With r2SCAN, we obtain for RbAu(OH)4 [Amm2] a formation energy of -1.02 eV/atom. Calculations on RuVO2F6 [C2] with HSE06 yield a calculated band gap of 2.20 eV. Calculations on KNi2AlO6 [R-3] with r²SCAN+U yield a density of 3.58 g/cm³ and an energy above competing phases of -8 meV/atom. Calculations on Li3OF [Pm-3m] with r2SCAN yield a magnetic moment of 0.00 μB/atom. Calculations on Sc4Sn3O12 [P-1] with derived from a search for surface states (r²SCAN) yield a share of the crystal's semilocal gap that the face keeps of 91 %. Calculations on Ca3ZnO [Pm-3m] with r2SCAN yield a density of 3.02 g/cm³, an energy above competing phases of 55 meV/atom, a cohesive energy of 3.45 eV/atom and a states at Fermi level of 0.52 per eV per atom. Calculations on cubic spinel Zn2GeO4 with HSE06 yield a calculated least direct gap of 3.47 eV and a calculated band gap with spin-orbit coupling of 3.47 eV. Experimentally, Zn2GeO4 (R-3) has a band gap of 4.9 eV (300 K). Experimentally, Zn2GeO4 (willemite, R-3) has a band gap of 4.6 eV. With r²SCAN+U+rVV10, we obtain for V2(BF4)F6 [P1] a volume of 13.3 Å³/atom. Calculations on Hg3Cd8RuTe8Se4 [Cm] with r²SCAN+rVV10 (remark: the magnetic order is undecided) yield a magnetic moment of 0.17 μB/atom. With r²SCAN, against HSE06's band edges, we obtain for H at an interstitial site (H_i) in Cu4PSe4I [I-4] a defect's donor level, below the conduction-band bottom of 0.64 eV, a defect's acceptor level, above the valence-band top of 0.52 eV, a defect's deepest level, from the nearer band edge of 0.52 eV and a formation energy of interstitial H⁺ at the valence-band top of 1.18 eV. Calculations on Ba2MgSe3 [Pnma] with r²SCAN+rVV10 yield a formation energy of -2.10 eV/atom. Calculations on SrAl2C2 [P-3m1] with the study of doping limits (r²SCAN, against HSE06's band edges) yield a p-type doping limit above the valence-band top of 0.14 eV and a n-type doping limit below the conduction-band bottom of -0.82 eV. Calculations on Mn7W(PO4)12 [P1] with r2SCAN yield a shear modulus of 64 GPa and a Young's modulus of 151 GPa. Calculations on NaLuCl4 [Pbcn] with r2SCAN yield a formation energy of -2.41 eV/atom. With r2SCAN, we obtain for RhAl [Pnma] a formation energy of -0.77 eV/atom. When RhAl (Pm-3m) is measured, the formation enthalpy is -212.7 kJ/mol (powder, direct synthesis calorimetry). With HSE06, we obtain for Zr15GeO32 [I-42m] a calculated band gap of 5.72 eV. Calculations on Cd3GaS4Cl [I-4] with HSE06 yield a calculated band gap of 2.32 eV. Calculations on Lu2Co2O7 [Fd-3m] with HSE06 yield a calculated band gap of 2.18 eV. Calculations on Sc7PtSb3Te3 [R3] with r2SCAN yield a density of 5.97 g/cm³, an energy above competing phases of 76 meV/atom, a cohesive energy of 4.65 eV/atom and a states at Fermi level of 0.42 per eV per atom. With HSE06, we obtain for Ag2VO2(AsO4) [P-1] a calculated band gap of 2.89 eV. With r2SCAN, we obtain for a neutral O vacancy in Cd2SiO4 [Fddd] (O-rich) a formation energy of 4.89 eV. Calculations on Bi4Ge5RuO18 [P1] with r²SCANh yield a calculated band gap of 2.36 eV. Calculations on the (100) Ni3ZnB surface [Pm-3m] (slab: large) with RPBE yield an adsorption energy of H by RPBE of -0.30 eV, an adsorption energy of Cl by RPBE of -1.35 eV and an adsorption energy of H less that of Cl by RPBE of 1.04 eV. With r²SCAN+U, we obtain for NaNiVO4 [R-3] a formation energy of -2.06 eV/atom.